vdW-DF2 predicts that Co₂Cr (P6₃/mmc, #194) has a DOS within ~0.2 eV of E_F of 1.258 states/eV per atom.
TPSS gives CuAu-type NiPt a DOS within ~0.2 eV of E_F of 1.282 states/eV per atom, a Fermi velocity averaged over the Fermi surface of 3.478 10⁵ m/s, a spin polarization P close to the Fermi level of -52.07 % and a maximum spin magnetic moment on a single atom of 0.724 μB. In experiments on Ni0.5Pt0.5 (alloy, Fm-3m), the ordered moment is 0.28 μB (for Ni, magnetic diffuse neutron scattering).
rMGGAC gives NbNi₂ (Cmcm, #63) (under biaxial strain of +0.8% in the (001) plane) (remark: doubtful: the run may have ended in a false, metastable or unconverged electronic or spin state) a DOS within ~0.2 eV of E_F of 0.618 states/eV per atom.
r2SCAN+rVV10 gives CaCo₂GeP (I4mm, #107) (lattice parameters set to SrCo₂GeP values) a DOS within ~0.2 eV of E_F of 0.435 states/eV per atom.
SG4 predicts that Al₂BaIrRh (I4̄m2, #119) (lattice parameters set to BaRhIrSn₂ values) has a DOS within ~0.2 eV of E_F of 0.407 states/eV per atom.
PBEsol+D3(BJ) gives AgAuCuSbSe₄ (P222, #16) a DOS within ~0.2 eV of E_F of 0.611 states/eV per atom.
GGA-PBEsol gives ZrMoN (P4/nmm) (-0.5% uniaxial strain along [110]) a DOS within ~0.2 eV of E_F of 0.423 states/eV per atom, an intraband plasma frequency ω_p (isotropic average) of 5.180 eV, a bulk resistivity × MFP, directional mean of 11.53 10⁻¹⁶ Ω m², an E_strain of 0.490 meV per atom and an applied uniaxial stress (σ > 0 for tension) of -2.401 GPa.
DFT-LDA gives beta-Sn (I41/amd) (+1% uniaxial strain along [001]) a DOS within ~0.2 eV of E_F of 0.490 states/eV per atom, a Fermi velocity averaged over the Fermi surface of 12.24 10⁵ m/s, an E_strain of 0.556 meV per atom and an applied uniaxial stress (σ > 0 for tension) of 0.857 GPa.